formula & symmetry & case & functional & remark & result & experiment \\
\hline
TaHfN & P4/nmm & - & MACE-MPA-0 (machine-learned potential) & - & elastic modulus C$_{44}$ 55.52 GPa; Voigt-Reuss-Hill Poisson ratio ν$_{VRH}$ 0.356; v$_{L}$ (polycrystal) 4.421 km/s; polycrystalline shear wave velocity 2.091 km/s; Debye temperature from elastic wave velocities 287.1 K & - \\
Mg4TeSe3 & P-43m & - & DFT (PBEsol) & - & elastic modulus C$_{44}$ 20.61 GPa; Voigt-Reuss-Hill Poisson ratio ν$_{VRH}$ 0.357; v$_{L}$ (polycrystal) 4.292 km/s; polycrystalline shear wave velocity 2.025 km/s; Debye temperature from elastic wave velocities 223.8 K & - \\
Ta$_{5}$Mo$_{3}$ & R32 & - & PET-OMat-S (machine-learned potential) & - & elastic modulus C$_{44}$ 96.93 GPa; Voigt-Reuss-Hill Poisson ratio ν$_{VRH}$ 0.336; v$_{L}$ (polycrystal) 4.728 km/s; polycrystalline shear wave velocity 2.348 km/s; Debye temperature from elastic wave velocities 301.5 K & - \\
NbSn$_{3}$S$_{8}$ & R-3m & - & MACE-MPA-0 (machine-learned potential) & - & elastic modulus C$_{44}$ 17.56 GPa; Voigt-Reuss-Hill Poisson ratio ν$_{VRH}$ 0.269; v$_{L}$ (polycrystal) 4.104 km/s; polycrystalline shear wave velocity 2.306 km/s; Debye temperature from elastic wave velocities 266.1 K & - \\
wurtzite SiGe & - & - & GFN1-xTB (tight binding) & - & elastic modulus C$_{44}$ 29.89 GPa; Voigt-Reuss-Hill Poisson ratio ν$_{VRH}$ 0.284; estimated Vickers hardness (empirical correlation) 5.757 GPa; v$_{L}$ (polycrystal) 5.918 km/s; polycrystalline shear wave velocity 3.249 km/s; Debye temperature from elastic wave velocities 378.4 K & - \\
Ti$_{3}$NbCo$_{8}$ & R3m & - & MACE-MPA-0 (machine-learned potential) & - & elastic modulus C$_{44}$ 60.45 GPa; Voigt-Reuss-Hill Poisson ratio ν$_{VRH}$ 0.346; v$_{L}$ (polycrystal) 6.039 km/s; polycrystalline shear wave velocity 2.929 km/s; Debye temperature from elastic wave velocities 421.3 K & - \\
tetragonal Y₄Pd₄AlBi & #83 & - & MACE-MPA-0 (machine-learned potential) & - & elastic modulus C$_{44}$ 31.29 GPa & - \\
InGaAlSb$_{3}$ & P3m1 & - & DFT (PBEsol) & doubtful & elastic modulus C$_{44}$ 22.62 GPa; Voigt-Reuss-Hill Poisson ratio ν$_{VRH}$ 0.296; estimated Vickers hardness (empirical correlation) 3.473 GPa; v$_{L}$ (polycrystal) 3.913 km/s; polycrystalline shear wave velocity 2.107 km/s; Debye temperature from elastic wave velocities 223.4 K & - \\
WSiGe & P3$_{2}$12 & - & DFT (PBEsol) & - & elastic modulus C$_{44}$ 122.6 GPa; Voigt-Reuss-Hill Poisson ratio ν$_{VRH}$ 0.244; v$_{L}$ (polycrystal) 5.869 km/s; polycrystalline shear wave velocity 3.415 km/s; Debye temperature from elastic wave velocities 466.9 K & - \\
CaRu2PAs & I4mm & - & MACE-MPA-0 (machine-learned potential) & - & elastic modulus C$_{44}$ 28.97 GPa; Voigt-Reuss-Hill Poisson ratio ν$_{VRH}$ 0.274; v$_{L}$ (polycrystal) 4.926 km/s; polycrystalline shear wave velocity 2.749 km/s; Debye temperature from elastic wave velocities 352.1 K & - \\
CdCu$_{3}$O$_{4}$ & P3m1 & - & MACE-MPA-0 (machine-learned potential) & - & elastic modulus C$_{44}$ 10.99 GPa & - \\
Cd3ZnTe4 & P3m1 & - & PET-OMAD-S (machine-learned potential) & - & elastic modulus C$_{44}$ 13.49 GPa & - \\
NiAgAl2 & R3m & - & PET-OMat-S (machine-learned potential) & - & elastic modulus C$_{44}$ 42.11 GPa; Voigt-Reuss-Hill Poisson ratio ν$_{VRH}$ 0.332; v$_{L}$ (polycrystal) 5.061 km/s; polycrystalline shear wave velocity 2.537 km/s; Debye temperature from elastic wave velocities 343.4 K & - \\
hexagonal Mg₄AsBr₅ & #189 & - & SevenNet-l3i5 (machine-learned potential) & - & elastic modulus C$_{44}$ 17.16 GPa; Voigt-Reuss-Hill Poisson ratio ν$_{VRH}$ 0.371 & - \\
CaB2CrO6 & R-3 & - & PET-OMat-S (machine-learned potential) & - & elastic modulus C$_{44}$ 41.30 GPa; Voigt-Reuss-Hill Poisson ratio ν$_{VRH}$ 0.305; v$_{L}$ (polycrystal) 7.417 km/s; polycrystalline shear wave velocity 3.930 km/s; Debye temperature from elastic wave velocities 596.7 K & - \\
Mg & Fm-3m & - & r2SCAN meta-GGA & - & elastic modulus C$_{44}$ 29.80 GPa; Voigt-Reuss-Hill Poisson ratio ν$_{VRH}$ 0.318; v$_{L}$ (polycrystal) 5.855 km/s; polycrystalline shear wave velocity 3.024 km/s; Debye temperature from elastic wave velocities 356.7 K & Mg (P63/mmc): longitudinal speed of sound 5823 m/s (293 K), transverse speed of sound 3163 m/s (293 K), Debye temperature 406 K; Mg (hcp, P63/mmc): Poisson's ratio 0.28 \\
Mg$_{2}$GeSiO$_{6}$ & R3 & - & MACE-MPA-0 (machine-learned potential) & - & elastic modulus C$_{44}$ 85.18 GPa; Voigt-Reuss-Hill Poisson ratio ν$_{VRH}$ 0.250; v$_{L}$ (polycrystal) 8.613 km/s; polycrystalline shear wave velocity 4.975 km/s; Debye temperature from elastic wave velocities 775.0 K & - \\
BaCd$_{2}$Sb$_{2}$ & P-3m1 & - & PET-MAD-S 1.6 (machine-learned potential) & - & elastic modulus C$_{44}$ 14.85 GPa; Voigt-Reuss-Hill Poisson ratio ν$_{VRH}$ 0.287; v$_{L}$ (polycrystal) 3.262 km/s; polycrystalline shear wave velocity 1.784 km/s; Debye temperature from elastic wave velocities 185.2 K & - \\
NbVC2 & R3m & - & PET-OMAD-S (machine-learned potential) & - & elastic modulus C$_{44}$ 54.55 GPa; Voigt-Reuss-Hill Poisson ratio ν$_{VRH}$ 0.371; v$_{L}$ (polycrystal) 7.085 km/s; polycrystalline shear wave velocity 3.204 km/s; Debye temperature from elastic wave velocities 463.6 K & - \\
SmNi2Si3 & P6/mmm & - & PET-OMat-S (machine-learned potential) & - & elastic modulus C$_{44}$ 61.78 GPa & - \\
wurtzite HgTe & - & relaxed from Cmc2_1 & MACE-MPA-0 (machine-learned potential) & - & elastic modulus C$_{44}$ 11.32 GPa; ΔE relative to the WZ phase 0.00 meV/atom; Voigt-Reuss-Hill Poisson ratio ν$_{VRH}$ 0.333; v$_{L}$ (polycrystal) 2.678 km/s; polycrystalline shear wave velocity 1.340 km/s; Debye temperature from elastic wave velocities 134.2 K & HgTe (F-43m): Poisson's ratio 0.344 (isotropic average of measured elastic constants), longitudinal speed of sound 2.76 km/s (298 K), Debye temperature 142.8 K (from elastic constants, limit T to 0 K) \\
Cu$_{2}$Zn$_{3}$O$_{5}$ & R3m & - & SevenNet-0 (machine-learned potential) & - & elastic modulus C$_{44}$ 22.64 GPa & - \\
hcp Cd & P6$_{3}$/mmc & - & SevenNet-0 (machine-learned potential) & - & elastic modulus C$_{44}$ 0.61 GPa; Voigt-Reuss-Hill Poisson ratio ν$_{VRH}$ 0.456; v$_{L}$ (polycrystal) 2.337 km/s; polycrystalline shear wave velocity 0.665 km/s; Debye temperature from elastic wave velocities 79.49 K & C44 20.4 GPa (hcp, single crystal), Poisson's ratio 0.3 (hexagonal, polycrystal), longitudinal speed of sound 2.78 km/s (plate (bulk) velocity), transverse speed of sound 1.5 km/s (293 K, isotropic solid), Debye temperature 209 K (low-temperature value) \\
Cs$_{3}$Cl$_{2}$Br & P-6m2 & - & PET-MAD-S 1.6 (machine-learned potential) & - & elastic modulus C$_{44}$ 8.57 GPa & - \\